When calcite (calcium carbonate) is calculated with PBE+D3(BJ), the mean atomic volume is 12.4 Å³ per atom. As measured, it has a volume of 12.25 Å³/atom (295 K, diffraction).

We ran r2SCAN on MnVO₄ in #63 and found that its DOS within ~0.4 eV of EF is 0.318 states/eV per atom, its spin polarization near EF is 84.13 % and its highest spin magnetic moment among all atomic sites is 3.449 Bohr magnetons.

When a sheet of Hf3ZrS8 in C2/m (1 layer) is calculated with PBE+D3(BJ), the mean nearest-neighbor separation is 2.547 Å, the z_max − z_min of the atomic positions is 2.923 Å, the cell parameter a is 3.628 Å and the unit cell dimension b is 12.55 Å.

When the (1 1 1) facet of cubic silver oxide (thickness t = 8.1 Å) is calculated with PBE+D3(BJ), the VBM depth below vacuum is 5.12 eV.

When Ga₇AsP₃Sb₃ in #146 is calculated with PET-OMAD-S (machine-learned potential), the c44 is 31.64 GPa, the frequency of the highest optical mode at Γ in the computed cell is 348.1 cm^-1, the energy relative to the composition-weighted average of Ga₇As₄Sb₃ and Ga₇P₄Sb₃ in their R3 forms is 0.885 meV/atom, the Poisson's ratio (Voigt–Reuss–Hill average) is 0.256, the empirical Vickers hardness estimate is 5.452 GPa and the polycrystalline longitudinal sound velocity is 4.639 km/s.

We ran PBEsol on the (10-10) facet of AgRhO₂ in #194 (thickness t = 5.3 Å) and found that its electron affinity is 4.61 eV.

We ran GW (G0W0@PBEsol) on InGaAl₂O₆ in #146 and found that its calculated band gap Eg is 5.17 eV.

When a 2D sheet of PbZnSe₂ in #160 (1-layer-thick film) is calculated with PBE+D3(BJ), the electron affinity is 4.56 eV.

We ran PBE+D3(BJ) on Hf₂VS₄Se₂ in #8 and found that its calculated band gap Eg is 0.00 eV.

When a sheet of Sc2Ge2Se5 in P-3m1 (2 layers) is calculated with HSE06, the electron affinity is 4.97 eV.

When a 2D sheet of 2H-WSSe (3-layer) is calculated with revTPSS (remark: doubtful), the VBM depth below vacuum is 3.81 eV.

When the (10-10) surface of wurtzite GaN in P63mc (11.2 Å film) is calculated with MS2 (remark: doubtful: it includes the strain energy of another functional's geometry), the surface energy γ is 1.88 J m-2.